Computed values

PBE+D3(BJ) predicts that WMoN2Br2 [P-6m2] (at 5 GPa) has a lattice constant a of 3.001 Å, a lattice constant c of 10.68 Å, a density of 9.326 g/cm³, a mean distance to the nearest neighbour of 2.341 Å, a shortest distance from N to its first shell of neighbours of 2.072 Å and a longest distance from N to its first shell of neighbours of 2.273 Å. DFT (PBEsol) predicts that beta-Mg2O7P2 (-0.8% biaxial strain parallel to (001)) has a mean electron effective mass of 0.46 electron masses. GLLB-SC predicts that Na3Nb2O9Ta [P-3m1] has a calculated band gap of 3.99 eV. revPBE predicts that orthorhombic PtSi (+2.4% biaxial strain parallel to (001)) has a density of states within about 0.2 eV of the Fermi level of 0.242 states/eV per atom. DFT (PBEsol) gives ordered Cd0.5Zn0.5Ga2O4 [F-43m] a mean electron effective mass of 0.21 electron masses. In experiments on CZr (Fm-3m), the volume is 12.98 Å³/atom (298 K, diffraction). DFT-LDA gives rock-salt CZr a volume of 12.4 Å³ per atom. SevenNet-l3i5 (machine-learned potential) gives BaCdOSe [Pm] a volume of 24.9 Å³ per atom. DFT (PBE) gives GeSiTa [P3212] a density of states within about 0.2 eV of the Fermi level of 0.354 states/eV per atom. PBE+U gives Co2SiO5 [Cmc21] a volume of 11.4 Å³ per atom. Measurements on unstrained SnTe (Fm-3m) find a volume of 31.11 Å³/atom (diffraction). WC predicts that rock-salt SnTe [Fm-3m] (+1% biaxial strain parallel to (001)) has a volume of 32.4 Å³ per atom. rev-vdW-DF2 gives AgCo3Ni2 [P-3m1] a formation energy of 0.15 eV per atom. MACE-MPA-0 (machine-learned potential) predicts that C5Hf2Si3 [R3m] has a formation energy of -0.11 eV per atom. PET-OMAD-S (machine-learned potential) predicts that AsBaISr [R3m] (remark: without LO-TO splitting) has a highest zone-center phonon frequency of 144 cm⁻¹. PET-OMAD-S (machine-learned potential) gives half-Heusler BiNiY (-1.5% biaxial strain parallel to (001)) a lowest optical phonon at the zone centre (negative if imaginary) of 147.0 cm⁻¹. DFT (PBE) gives a two-dimensional structure of ordered W0.5Mo0.5Se2 (+1.6% in-plane biaxial strain) a calculated band gap of 1.33 eV. DFT-LDA predicts that cotunnite HfO2 [Pnma] (-2% biaxial strain parallel to (010)) has an energy relative to the unstrained cell of 13.12 meV/atom and a mean in-plane stress, positive in tension of -11.32 GPa.